Calculated properties

Crystal; Symmetry; System; Functional; Remark; Result; measured
cobalt; Fm-3m; -; PBEsol; -; volume 10.4 Å³ per atom; volume = 11.13 Å³/atom (diffraction)
InGaAl2O6; P-3m1; -; PBEsol; -; hole mass (harmonic mean over directions) 1.440 m_e; -
GaI3O9; P63; +3.6% biaxial strain parallel to (0001), zero out-of-plane strain; PBE; -; computed smallest direct gap 3.504 eV; unstrained GaI3O9 (P63): optical gap = 3.94 eV (at an unstated temperature, by optical measurement)
WC-type chromium monocarbide; -; -; PBE; -; volume 8.3 Å³ per atom; -
HfZrTi2O8; Pm; under uniaxial strain of +1.5% in the [010] direction; PET-OMat-S (machine-learned potential); -; volume 19.1 Å³ per atom; -
CaMnO2; R-3m; -; r²SCAN+rVV10; not the ground state; largest spin moment on one atom 4.525 μB; -
cadmium silicon phosphide; I-42d; -; r2SCAN; -; lowest optical phonon at the zone centre (negative if imaginary) 69.37 cm⁻¹; -
Y4MnFe2B6; R-3m; -; PBE; -; volume 14.1 Å³ per atom; -
sodium; I4/mmm; -; LDA; -; bulk modulus 9 GPa; Na (phase not stated): bulk modulus = 6.8 GPa (measurement temperature between 1 and 300 K)
Pb3Zr2Se7; I4/mmm; -; LAK; doubtful: it includes the strain energy of another functional's geometry; formation energy -0.78 eV per atom; -
La2FeScO6; P4/mmm; with the lattice vectors of La2FeAlO6; PBE; -; net magnetic moment 0.22 μB per atom; -
HfZrSiGe; Pm; +2% biaxial strain in the (001) plane; WC; -; density of states within about 0.2 eV of the Fermi level 0.307 states/eV per atom; -
ordered In0.25Al0.75N; P3m1; biaxial ε∥ = +2%, (0001) plane; PBEsol; -; strain normal to the (0001) plane -1.225 %; -
hexagonal diamond Si; P63/mmc; -; r2SCAN; -; bulk modulus 97 GPa; Si (Fd-3m): bulk modulus = 98 GPa (isothermal)
SnS2; Fd-3m; +1% biaxial strain in the (001) plane, other dimensions held; PBE; doubtful; static dielectric constant 14.2; unstrained SnS2 (P-3m1): static permittivity = 6.2 (along c, infrared reflectivity)
normal spinel cobalt gallate; -; -; MACE-MPA-0 (machine-learned potential); -; volume 10.9 Å³ per atom; -
ordered GaP0.8As0.2; I-4m2; -; PBE; -; formation energy -0.40 eV per atom; -
TaVO5; P21/m; +2.25% [100]/[010] shear strain; AM05; -; hole mass (harmonic mean over directions) 2.467 m_e; -
SiGe; Imm2; -; PBE0; -; computed smallest direct gap 1.805 eV; -
Cd2OSe; R-3m; -; PBEsol; -; "density 7.645 g/cm³; mean distance to the nearest neighbour 2.522 Å; lattice constant a 3.656 Å; lattice constant c 18.00 Å; mean distance from the Cd site to its 3 nearest neighbours 2.445 Å"; -
Ge2MoCrTe6; -; two-dimensional crystal, +2% equibiaxial in-plane strain; PBE; -; "largest spin moment on one atom 3.198 μB; energy relative to the unstrained cell 6.526 meV/atom; mean in-plane stress, positive in tension 1.232 N/m"; -
Cd2Ge2SSeTe2; Pmm2; -; PET-OMat-S (machine-learned potential); -; formation energy -0.27 eV per atom; -
IrNi3Ge2Si2; Pm; +1% biaxial strain in the (001) plane; PBE; -; volume 13.8 Å³ per atom; -
ordered Hf0.25Ti0.75O2; Immm; under uniaxial strain of -0.75% in the [010] direction; PBE; -; "lattice constant a 6.093 Å; lattice constant b 6.575 Å; lattice constant c 6.673 Å; density 5.591 g/cm³; mean distance to the nearest neighbour 1.973 Å; shortest distance from O to its first shell of neighbours 1.945 Å"; -
RuCoRh; I4mm; with the lattice vectors of RuCoNi; PBEsol; doubtful; largest spin moment on one atom 0.184 μB; -
W5Ge3; P63/mcm; biaxial ε∥ = +0.5%, (10-10) plane; r2SCAN; -; density of states within about 0.4 eV of the Fermi level 0.658 states/eV per atom; -
InFeO3; R3c; FM; PBE+U; -; net magnetic moment 1.00 μB per atom; -
MoSSe; P-6m2; under uniaxial strain of -0.8% in the [1-100] direction; GFN1-xTB (tight binding); doubtful: it relaxed to a cell whose proportions differ from the given one's by over 8%; lowest optical phonon at the zone centre (negative if imaginary) 18.48 cm⁻¹; -
TiMo2SiC4; P3m1; ordered P3m1 structure with 40% unlike-atom pairs; optB86b-vdW; doubtful: it includes the strain energy of another functional's geometry; energy relative to the P3m1 order with 20% unlike pairs 32.22 meV/atom; -
AgCu3Ni2Sn2; Amm2; biaxial ε∥ = -3%, (010) plane; PET-MAD-S 1.6 (machine-learned potential); -; "energy relative to the unstrained cell 7.802 meV/atom; mean in-plane stress, positive in tension -1.978 GPa"; -
MoW3S6Se2; Cm; under uniaxial strain of +0.8% in the [001] direction; PBE+D3(BJ); -; "longest distance from S to its first shell of neighbours 2.421 Å; mean transverse strain -0.135 %"; -
Fe14CoNi; Cmmm; +2% biaxial strain in the (001) plane; PBEsol; -; "longest distance from Co to its first shell of neighbours 2.473 Å; strain normal to the (001) plane -1.445 %"; -